1. Cu₂CoLa₆Ba₃ (space group P3̄1m), ordered, space group P3̄1m, 33% unlike pairs: DFT-PBEsol near-Fermi-level density of states (DOS, window half-width ≈ 0.4 eV) 1.476 states/eV per atom, energy per atom referenced to the P3̄1m-ordered phase with 67% unlike pairs 7.652 meV per atom
2. NaBiSn2O6 (space group C2/m): MACE-MPA-0 (machine-learned potential) (remark: without LO-TO splitting) highest phonon wavenumber at q = 0 (without LO–TO splitting) 689 1/cm
3. Y₆N₅F (space group C2/m), (001)-plane biaxial strain: +2%: PET-MAD-S 1.6 (machine-learned potential) volume per atom 15.3 Å³ per atom
4. Ni₃PtGe₂ (space group P3m1): PET-OMat-S (machine-learned potential) elastic stiffness constant C44 32.36 GPa, Voigt-Reuss-Hill Poisson ratio ν_VRH 0.406, longitudinal wave velocity of the polycrystalline aggregate 4.304 km s⁻¹, transverse sound velocity vt of the polycrystalline aggregate 1.715 km s⁻¹, ΘD (elastic) 245.2 K
5. NaLuCo4O8 (space group F-43m): rSCAN calculated Eg^dir 1.735 eV
6. Mg4SnSe5 (space group R-3m), +3.38% shear strain between [0001] and [11-20]: DFT-PBEsol direction-averaged hole mass mh (harmonic mean) 0.561 mₑ, strain energy per atom 3.318 meV per atom, shearing stress (τ) 1.459 GPa
7. Cu₂Yb (space group Fd3̄m): PET-OMat-S (machine-learned potential) volume per atom 16.3 Å³ per atom [expt.: Cu2Yb (Imma): volume 18.22 Å³/atom (diffraction)]
8. MgVO3 (space group R-3), spins alternating (10-10) planes: DFT-r2SCAN largest local spin magnetic moment μ_spin 0.778 Bohr magnetons, energy relative to the ferromagnetically initialized configuration -101.0 meV per V atom
9. PtCo₂Ti₃Si₃ (space group Cm): CHGNet 0.3.0 (machine-learned potential) volume per atom 15.0 Å³ per atom
10. americium disulfide (space group P2₁/m): DFT-r2SCAN (remark: not the ground state) ΔHf -1.61 eV atom⁻¹
11. NbPd6Cu (space group Amm2): DFT-HSE06 volume per atom 14.8 Å³ per atom
12. Ni₃Ca₂ (space group P3̄m1): DFT-HSE06 elastic stiffness constant C33 49.74 GPa, elastic stiffness constant C44 7.82 GPa, Voigt-Reuss-Hill Poisson ratio ν_VRH 0.286
13. TlOsBr₆ (space group R3̄m), under uniaxial strain of -0.75% in the [112̄0] direction: DFT-r2SCAN unit-cell edge length c 8.528 Å, theoretical density 5.646 g/cc, nearest-neighbor distance averaged over all atoms 2.591 Å, smallest first-neighbour distance of bromine 2.465 Å, first-shell Br bond distance (max.) 2.467 Å
14. Pt₂Fe₂V (space group C2/m): PET-OMat-S (machine-learned potential) ΔHf -0.29 eV atom⁻¹
15. SnIrHf (space group F4̄3m): PET-OMat-S (machine-learned potential) K0 137 GPa
16. SnSc₄Se₃ (space group Cmmm), (010)-plane biaxial strain: -1.5%: DFT-r2SCAN first-shell Sc bond distance (max.) 2.825 Å, out-of-plane strain normal to (010) 0.444 %
17. Rh₄La₂Si₄ON (space group P4/mmm): MS1 near-Fermi-level density of states (DOS, window half-width ≈ 0.4 eV) 0.346 states/eV per atom
18. Ni₁₄CoMn (space group Amm2): MACE-MPA-0 (machine-learned potential) K0 198 GPa
19. Zn₅MgS₆ (space group C222), under uniaxial strain of -3% in the [001] direction: DFT-PBEsol direction-averaged hole mass mh (harmonic mean) 0.421 mₑ, median optical excitation energy 6.212 eV, strain energy per atom 2.767 meV per atom, uniaxial normal stress (compression negative) -1.409 GPa
20. Al₇NiFe₂Ru₄ (space group C2/m): DFT-HSE06 net spin moment 0.26 μB/atom
21. RhNiCs₂S₄ (space group P2/c), under uniaxial strain of -2% in the [010] direction: DFT-PBEsol volume per atom 21.0 Å³ per atom
22. Cr3Ge (space group Fm-3m): r2SCAN+SOC net spin moment 0.50 μB/atom
23. Ca₂AsH (space group P4/nmm): DFT-HSE06 calculated E_gap 1.48 eV
24. YGe₃ (space group I4/mmm): TM (remark: doubtful: it includes the strain energy of another functional's geometry) ΔHf -0.51 eV atom⁻¹
25. PdCo₄Mn₃ (space group P4̄m2): DFT-PBEsol (remark: doubtful) net spin moment 0.27 μB/atom
26. PdBa₄ (space group Pm3̄m), at the lattice parameters of Ba₄Ni: HISS Voigt-Reuss-Hill Poisson ratio ν_VRH 0.277, longitudinal wave velocity of the polycrystalline aggregate 2.605 km s⁻¹, transverse sound velocity vt of the polycrystalline aggregate 1.446 km s⁻¹, ΘD (elastic) 128.2 K
27. Cd₆Pb₂S₇Se (space group P3m1): DFT-PBEsol calculated Eg^dir 0.964 eV
28. AlZn₂AgSc₄ (space group C2): PET-MAD-S 1.6 (machine-learned potential) K0 74 GPa
29. NaMnSi2O6 (space group C2/c), spins alternating (001) planes: DFT-PBEsol largest local spin magnetic moment μ_spin 3.568 Bohr magnetons, energy referenced to the solution from a ferromagnetic initial guess -10.12 meV per Mn atom
30. Al₄GaAs₂Sb₃ (space group I4̄m2), under biaxial strain of -1.5% in the (001) plane, other dimensions fixed: DFT-HSE06 calculated Eg^dir 1.653 eV, strain energy per atom 5.734 meV per atom, mean in-plane stress σ∥ (positive = tensile) -2.258 GPa
31. PbSrCrSnO6 (space group F-43m): DFT-r2SCAN net spin moment 0.20 μB/atom
32. YbRbSe₂ (space group R3̄m), (0001)-plane biaxial strain: +1%: DFT-HSE06 unit-cell edge length c 23.67 Å, theoretical density 5.761 g/cc, out-of-plane strain normal to (0001) -0.605 % [expt.: unstrained YbRbSe2 (R-3m): a = 4.137, c = 23.643 Å (single crystal, 200 K, single-crystal X-ray diffraction)]